{"formula": "rock-salt ZnO", "sg": "Fm-3m", "experiment": "ZnO (P63mc): Poisson's ratio 0.345 (isotropic average of measured elastic constants), transverse speed of sound 2.84 km/s (293 K); ZnO (wurtzite, P63mc): Debye temperature 416 K (calorimetric, low-temperature limit); ZnO (zincite, P63mc): longitudinal speed of sound 6.4 km/s", "xc": "DFT-LDA", "ν (Hill average)": 0.338, "aggregate compressional wave velocity VP [km/s]": 6.561, "S-wave velocity of the polycrystalline material [km/s]": 3.247, "elastic Debye temperature θD [K]": 514.6}
{"formula": "SrAlAgSn2", "sg": "I-4m2", "xc": "DFT (PBEsol)", "c-axis resistivity–mean free path product [10⁻¹⁶ Ω m²]": 32.52}
{"formula": "Zr3TaC4", "sg": "Cmmm", "xc": "DFT (PBEsol)", "formation energy per atom [eV atom⁻¹]": -0.91}
{"formula": "NaMgZnBO3Br2", "sg": "R3", "xc": "PBE0", "remark": "without LO-TO splitting", "maximum zone-center phonon frequency (no LO-TO splitting) [cm^-1]": 1299}